| Formula | Symmetry | Case | Functional | Remark | Conduction-band effective mass [m0] | expt. |
|---|---|---|---|---|---|---|
| ordered Mg0.2Zn0.8S | R3m | (0001) plane strained biaxially by +3% | PBE+D3 | - | 0.19 | - |
| Sc3In2BN6 | P3m1 | - | GGA-PBEsol | - | 0.35 | - |
| cadmoselite (cadmium(II) selenide) | - | at a pressure of 2 GPa | GLLB-SC | - | 0.10 | CdSe (P63mc) at ambient pressure: electron mass = 0.13 m_e (mean value) |
| LuYO3 | P3m1 | - | GGA-PBE | - | 0.46 | - |
| BaK2S2 | P-3m1 | - | DFT-LDA | - | 0.31 | - |
| wurtzite boron nitride | - | under uniaxial strain of +2.4% in the [1-100] direction | DFT-LDA | - | 0.41 | - |
| LuAl3O6 | R3 | - | GGA-PBE | - | 0.40 | - |
| Ga2AlN3 | Cc | - | GGA-PBE | - | 0.21 | - |
| TeBr2 | P42/mnm | at 1 GPa | PBEsol+D3(BJ) | doubtful | 0.33 | - |
| Ge4SSe3 | Pm | - | vdW-DF2 | - | 0.28 | - |
| Al6P2As3Sb | Cm | - | GGA-PBE | - | 0.33 | - |
| ordered Zn2Ge0.5Si0.5O4 | I-4 | uniaxial [110] strain of +2%, laterally clamped | PBEsol+D3 | - | 0.28 | - |
| ordered WS1.5Te0.5 | Pmc21 | under uniaxial strain of -3.6% in the [100] direction | r2SCAN+rVV10 | doubtful | 0.47 | - |
| Cd2BeS2Se | P3m1 | - | GLLB-SC | - | 0.19 | - |
| InAl5N6 | P3m1 | - | r2SCAN meta-GGA | - | 0.43 | - |
| GaAlO3 | P21 | - | GLLB-SC | - | 0.47 | - |
| ordered Hf0.5Zr0.5Se2 | P21/m | under uniaxial strain of -3% in the [100] direction | GGA-PBEsol | - | 0.37 | - |
| AlBN2 | Pmm2 | at a pressure of 1 GPa | DFT-LDA | - | 0.51 | - |
| InGaS3 | C2/m | (001) plane strained biaxially by -0.5% | rev-vdW-DF2 | - | 0.12 | - |
| SrTiO3 | R3m | on the lattice of BaTiO3 | r2SCAN meta-GGA | - | 1.16 | SrTiO3 (Pm-3m): electron mass = 1.5 mₑ (a cyclotron mass, at a low temperature, by quantum oscillations, on electron-doped single crystals) |
| PbHgS2 | P-4m2 | - | r2SCAN meta-GGA | - | 0.28 | - |
| La2YAl3O9 | P4/mmm | (001) plane strained biaxially by -0.75% | LAK | - | 0.51 | - |
| ordered Ga0.25In0.25Al0.5N | P4/mmm | - | GGA-PBEsol | - | 0.26 | - |
| ordered Hf0.5Zr0.5GeO4 | I-4 | - | GGA-PBE | - | 0.83 | - |